Computed values

Compound; Symmetry; System; Method; Remark; Highest-frequency Γ mode without LO–TO splitting [cm^-1]; experiment
monoclinic In5AlSb6; Cm; -; SevenNet-0 (machine-learned potential); without LO-TO splitting; 270; -
α-Pt2Si; -; +3.6% axial strain along [100] at fixed cross-section; PBEsol; without LO-TO splitting; 322; -
hexagonal HfC; P6_3mc; -; PBE; without LO-TO splitting; 654; -
CaO; -; -; PBE; without LO-TO splitting; 259; highest zone-centre phonon = 295 cm⁻¹ (infrared dielectric response)
ZnBi2SiO6; R3; -; PBEsol; without LO-TO splitting; 713; -
wurtzite InP; -; +4.5% shear, axes [11-20] and [1-100]; Vashishta (force field); without LO-TO splitting; 353; unstrained InP (zincblende, F-43m): highest zone-centre phonon = 308.2 cm⁻¹ (4.2 K, quoted from earlier work)
GaBAs2; R3m; -; SevenNet-l3i5 (machine-learned potential); without LO-TO splitting; 547; -
cubic RbKAu2; Fm-3m; at a pressure of 4 GPa; MACE-MPA-0 (machine-learned potential); without LO-TO splitting; 131; -
orthorhombic NaIO2F2; Cmcm; -; PBEsol; without LO-TO splitting; 828; -
MnIrB2P2; P1; -; PET-OMat-S (machine-learned potential); "doubtful: this method may have relaxed the cell to another structure than the given one; without LO-TO splitting"; 656; -
orthorhombic La2YScO6; Amm2; -; MACE-MPA-0 (machine-learned potential); without LO-TO splitting; 594; -
trigonal CdZnTe2; P3m1; (0001) plane strained biaxially by +1.5%; CHGNet 0.3.0 (machine-learned potential); without LO-TO splitting; 122; -